First-principles data

| Formula | Space group | System | Theory | Remark | Result | measured |
|---|---|---|---|---|---|---|
| NbSiC2 | No. 156 | P3m1 ordering, 38% unlike pairs | PET-MAD-S 1.6 (machine-learned potential) | - | volume 12.3 Å³ per atom | - |
| ScBiAl2O6 | No. 155 | - | r2SCAN meta-GGA | - | volume 10.1 Å³ per atom | - |
| InSi2VO8 | No. 119 | - | RPBE | - | calculated smallest direct gap 1.028 eV | - |
| In6Se7 | P21/m | - | HSE06@PBE | doubtful: the step to a band edge, which was taken from another method's bands, may not hold here | calculated band gap 0.55 eV | band gap 0.34 eV (monoclinic, In6Te7 type, indirect) |
| PtCuAl | No. 156 | in the unit cell of NiCuAl | WC | - | density of states within about 0.2 eV of the Fermi level 0.441 states/eV per atom; mean Fermi velocity 7.255 10⁵ m/s | - |
| Zn2SeTe | No. 160 | (0001) biaxial strain, ε∥ = -3%, ε⊥ = 0 | HSE06@PBE | - | calculated smallest direct gap 1.346 eV | unstrained ZnSe0.5Te0.5 (alloy, F-43m): band gap 2.12 eV |
| Ta4VN5 | No. 87 | - | DFT-LDA | - | net magnetic moment 0.13 μB per atom | - |
| alpha-quartz silica | - | - | DFT (PBE) | - | shear modulus (Hill average) 42.46 GPa; Young's modulus (Hill average) 95.54 GPa; elastic constant C11 86.33 GPa; elastic constant C12 14.33 GPa; elastic constant C13 19.32 GPa | shear modulus 45 GPa (quartz, isotropic polycrystalline average), Young's modulus 95.6 GPa (single crystal, Hill average of measured single-crystal constants), C11 86.8 GPa (α quartz, single crystal), C12 6.72 GPa (α-quartz, single crystal, 298 K, isothermal, constant field), C13 11.91 GPa (quartz, single crystal, constant electric field) |